Simulation summary

## trigonal F6 Hg1 In1 Rb1 in P312, no. 149, using the RbHgScF₆ cell parameters
DFT-PBEsol results
theoretical energy gap: 2.99 eV

## monoclinic aluminum tantalate (AlTaO₄) in C2/m, no. 12, using the GaTaO₄ cell parameters
DSH results
theoretical energy gap: 7.33 eV

## tetragonal Al2 Li1 Na1 Se4 in I4̄, no. 82
DFT-r2SCAN results
theoretical energy gap: 3.57 eV

## MoO3-II in P21/m, +1.5% uniaxial strain along [001], other dimensions held
HISS+SOC results
theoretical energy gap: 3.90 eV
expt.: unstrained MoO3 (orthorhombic alpha-MoO3, Pnma): band gap 3.2 eV

## trigonal germanium monosulfide (GeS) in P3m1, no. 156
LDA (VWN) results
theoretical energy gap: 0.23 eV
expt.: GeS (orthorhombic layered, Pnma): band gap 1.69 eV (80 K, optical absorption)

## orthorhombic Al2 As2 In3 P3 in Imm2, no. 44, biaxially strained by +2% in the (001) plane, cell otherwise fixed
TASK results
theoretical energy gap: 1.73 eV

## HgZrF6 in R-3
DFT-PBEsol results
theoretical energy gap: 3.85 eV

## cubic Cu1 Mn3 in Pm3̄m, no. 221, using the Mn₃Pt cell parameters
HISS results
theoretical energy gap: 0.00 eV